At the DFT-PBE level, orthorhombic Hg₃SSeTe (Imm2, #44) (using the Cd₃SSeTe cell parameters) shows a nearest-neighbor distance averaged over all atoms of 2.676 angstrom and an average distance from the Hg site to its 4 nearest neighbors of 2.712 angstrom.

According to DFT-PBE, trigonal PdCo₇Fe₂ (P3m1, #156) has an average DOS within approximately ±0.2 eV of the Fermi level of 1.057 states/eV per atom, an electron spin polarization in an energy window around EF of -66.47 % and a maximum site-projected spin moment of 2.460 Bohr magnetons.

At the MACE-MPA-0 (machine-learned potential) level, orthorhombic GaLuGe (Imma, #74) shows a formation energy of -0.4 eV/atom.

According to DFT-PBE, monoclinic SnPdAg₂ (Pm, #6) has an average DOS within approximately ±0.2 eV of the Fermi level of 0.377 states/eV per atom.

At the DFT-PBE level, a sheet of Bi2Sb4Se6Te3 shows a calculated Eg (direct) of 1.032 eV.

At the DFT-PBEsol level, a two-dimensional structure of germanium selenide (ε = +2.25% along the shortest lattice translation, zero transverse strain) shows a CBM depth below vacuum of 3.6 eV.

At the PET-MAD-S 1.6 (machine-learned potential) level, orthorhombic ordered Ge₀.₅Sn₀.₅PbC (Imm2, #44) shows a formation energy of 1.0 eV/atom.

At the PET-OMat-S (machine-learned potential) level, CuPd2AuSn2 (P-3m1) (remark: without LO-TO splitting) shows a highest-frequency Γ mode without LO–TO splitting of 156 cm-1.

At the WC level, cubic zirconium disulfide (Fm-3m, #225) shows an average band velocity magnitude at EF of 3.402 10⁵ m/s.

At the DFT (r2SCAN) level, hexagonal Pd₃Pt₃GeSi₂ (P-62m, #189) (+2.4% isotropic strain within the (0001) plane) shows a lattice parameter along the a axis of 6.603 angstrom, a c-axis lattice parameter of 3.567 angstrom, a mass density of 12.74 g/cm³, a nearest-neighbor distance averaged over all atoms of 2.473 angstrom, a shortest Pd–neighbor distance in the first coordination shell of 2.577 angstrom and a distance from Pd to its farthest first-shell neighbor of 2.913 angstrom.

At the SevenNet-0 (machine-learned potential) level, BaRh2P2 (I4/mmm) shows an average volume per atom of 21 Å^3/atom.

According to DFT-PBEsol, a two-dimensional structure of SnSeTe has a nearest-neighbor distance averaged over all atoms of 2.795 angstrom, a thickness between the outermost atoms of 3.393 angstrom, a lattice parameter along the a axis of 3.905 angstrom and an average distance from the Sn site to its 6 nearest neighbors of 2.824 angstrom.

According to PBEsol+SOC, cubic PtNi (Pm-3m, #221) (at p = 1.5 GPa) has an average DOS within approximately ±0.2 eV of the Fermi level of 1.589 states/eV per atom and an average band velocity magnitude at EF of 2.916 10⁵ m/s.

At the DFT-PBE level, beta-manganese monoboride (+1% [100] uniaxial strain) shows an average volume per atom of 8 Å^3/atom. As measured, unstrained MnB (Pnma) has a volume of 8.59 Å³/atom (300 K, diffraction).

According to GFN1-xTB (tight binding), TiMoS4 (P-6m2) (+2.25% shear strain between [11-20] and [1-100]) (remark: doubtful: so small a gap may close between the k-points) has a calculated bandgap energy of 0.1 eV.

At the HSE06@PBE level, NaCl-type strontium selenide shows a calculated Eg (direct) of 3.725 eV. When it is measured, the smallest direct gap is 4.47 eV (NaCl type, single crystal, 2 K, direct gap at X point).